First-principles data

| compound | space group | system | method | ionization potential [eV] | experiment |
|---|---|---|---|---|---|
| RhTaO4 | I4_1md | (110)-oriented surface, 7.1 Å film | DFT (PBEsol) | 6.56 | - |
| NaLiAl2O4 | C2/m | (010)-oriented surface, 5.7 Å film | DFT (PBE) | 5.61 | - |
| Bi2Te3 | R-3m | freestanding sheet, 2 layers | HSE06 hybrid DFT | 5.20 | Bi2Te3 (R-3m): ionisation energy = 5.3 eV (photoemission threshold) |
| In5PAs4 | I-4 | (100)-oriented surface, 4.8 Å film | DFT (PBEsol) | 4.67 | - |
| rock-salt BaTe | - | (110)-oriented surface, 4.9 Å film | HSE06 hybrid DFT | 4.90 | BaTe (cubic, Fm-3m): ionisation energy = 4.8 eV (298 K, photoelectric threshold) |
| sphalerite (ZnS) | - | (110)-oriented surface, 9.5 Å film | HSE06@PBE | 6.85 | ionisation energy = 7.5 eV ((110) face, photoemission) |
| ScIn2Cu3O6 | C2/m | (010)-oriented surface, 4.9 Å film | r²SCAN+D3(BJ)-ATM | 4.55 | - |
| In4GaP2As3 | R3m | (11-20) surface, 6.3 Å film | DFT (PBEsol) | 5.07 | - |
| B2NP | R3m | (11-20)-oriented surface, 10.2 Å film | MS2 | 4.99 | - |
| HfSe2 | P6_3/mmc | freestanding sheet, 1 layer | DFT-LDA | 6.52 | - |
| WTeO6 | R-3 | (10-10)-oriented surface, 7.3 Å film | DFT (PBE) | 7.67 | - |
| chalcopyrite CuGaSe2 | - | (110)-oriented surface, 3.9 Å film | DFT (PBE) | 5.44 | - |
| BeSiP2 | - | film, in (11-20) orientation,, about 11 Å thick (on the ordered crystal's own axes), with Sb for the outermost P | DFT (PBEsol) | 4.95 | - |
| rutile-type SiO2 | - | (100)-oriented surface, 6.4 Å film | DFT (PBE) | 8.73 | SiO2 (amorphous): ionisation energy = 9.4 eV |
| tetragonal SiS2 | I-42d | (110)-oriented surface, 13.4 Å film | TPSS | 6.86 | - |
| SnPtS2TeSe | - | freestanding sheet | DFT-LDA | 5.11 | - |